First-principles data

| Compound | Space group | Theory | Formation energy per atom [eV per atom] | expt. |
|---|---|---|---|---|
| Sm9S8F11 | Imm2 | DFT-r2SCAN | -3.50 | - |
| orthorhombic SrPbO3 | Pnma | DFT-r2SCAN | -1.93 | formation enthalpy -949.4 kJ/mol (powder, 298.15 K, isoperibol solution calorimetry in 6M HCl) |